Calculated properties

Pb3Ti2SnO9 (Pmm2, No. 25) was studied in HSE06 hybrid DFT, where its computed largest eigenvalue gap in the neighborhood of the Fermi level equals 3.248 eV and its computed occupied-unoccupied gap equals 3.248 eV.
A neutral vacant La site (Va_{La}) in LaVO4 (lanthanum vanadate) (I4_1/a, No. 88) (48-atom cell) was studied in B3LYP, where its computed largest eigenvalue gap in the neighborhood of the Fermi level equals 2.745 eV, its total spin moment per cell equals 3 μ_B and its maximum spin magnetic moment on a single atom equals 0.601 μ_B. Experiment gives undoped LaVO4 (monoclinic monazite, P21/c) a band gap of 3.5 eV (powder).
Within HSE06 hybrid DFT, As substituting for W (As_{W}) in monoclinic nickel tungstate (25% As) (remark: not the ground state) is found to have a computed largest eigenvalue gap in the neighborhood of the Fermi level of 2.051 eV, a computed occupied-unoccupied gap of 0.424 eV, a total spin moment per cell of 7 μ_B and a maximum spin magnetic moment on a single atom of 1.735 μ_B. In the lab, undoped NiWO4 (wolframite, P2/c) shows a band gap of 2.97 eV.
wurtz-kesterite Li2CoSnS4 was studied in r2SCAN0, where its computed largest eigenvalue gap in the neighborhood of the Fermi level equals 4.105 eV, its computed occupied-unoccupied gap equals 4.105 eV and its maximum spin magnetic moment on a single atom equals 2.651 μ_B. In the lab, Li2CoSnS4 (Pc) shows a band gap of 2.42 eV (monoclinic).
Within r2SCAN meta-GGA, CsRbAs3 (Fmmm, No. 69) is found to have a computed largest eigenvalue gap in the neighborhood of the Fermi level of 0.674 eV and a computed occupied-unoccupied gap of 0.674 eV.
Within r2SCAN meta-GGA, RbAuC2 (P4/mmm, No. 123) is found to have a computed largest eigenvalue gap in the neighborhood of the Fermi level of 2.229 eV and a computed occupied-unoccupied gap of 2.229 eV.
Sn substituting for Al (next to 4 P) in Al4P3As (P-4m2) (1 in 16) was studied in DFT (PBEsol), where its computed largest eigenvalue gap in the neighborhood of the Fermi level equals 1.260 eV and its computed occupied-unoccupied gap equals 0.000 eV.
Within MS-PBEl, KTlI2 (R-3m, No. 166) is found to have a computed largest eigenvalue gap in the neighborhood of the Fermi level of 3.505 eV and a computed occupied-unoccupied gap of 3.505 eV.
Neutral Si on the Sn site (Si_{Sn}) in GeSi4C4Sn (I-4, No. 82) (40-atom cell) was studied in rVV10, where its computed largest eigenvalue gap in the neighborhood of the Fermi level equals 1.124 eV and its computed occupied-unoccupied gap equals 1.124 eV.
Within HSE06+D3(BJ), Sb substituting for Sn (Sb_{Sn}) (site 1 of 2) in CdSnO2 (P2_1/m, No. 11) (1 in 8) is found to have a computed largest eigenvalue gap in the neighborhood of the Fermi level of 1.432 eV and a computed occupied-unoccupied gap of 0.000 eV.
Within DFT (PBEsol), a neutral vacant Cs site (Va_{Cs}) in CsKCl2F2 (I4mm, No. 107) (30-atom cell) is found to have a computed largest eigenvalue gap in the neighborhood of the Fermi level of 3.053 eV and a computed occupied-unoccupied gap of 0.000 eV.
Within HSE06 hybrid DFT, Ga5PAs2Sb2 (I-4m2, No. 119) is found to have a computed largest eigenvalue gap in the neighborhood of the Fermi level of 0.829 eV and a computed occupied-unoccupied gap of 0.829 eV.
Within DFT (PBEsol), Au substituting for Zr (Au_{Zr}) in baddeleyite (zirconia) (1 in 8) (remark: doubtful) is found to have a computed largest eigenvalue gap in the neighborhood of the Fermi level of 1.685 eV. In the lab, undoped ZrO2 (monoclinic, P21/c) shows a band gap of 5.83 eV (direct).
Within HSE06 hybrid DFT, Si substituting for As (site 4 of 4) in GaAl4PAs4 (P1) (1 in 12) is found to have a computed largest eigenvalue gap in the neighborhood of the Fermi level of 1.762 eV and a computed occupied-unoccupied gap of 0.000 eV.
Within DFT-LDA, a neutral Cs vacancy in CsKIn2I4 (P2/m) (32-atom cell) is found to have a computed largest eigenvalue gap in the neighborhood of the Fermi level of 1.574 eV and a computed occupied-unoccupied gap of 0.101 eV.
vacancy-ordered double perovskite rubidium hafnium chloride was studied in HSE06 hybrid DFT, where its computed largest eigenvalue gap in the neighborhood of the Fermi level equals 5.479 eV and its computed occupied-unoccupied gap equals 5.479 eV.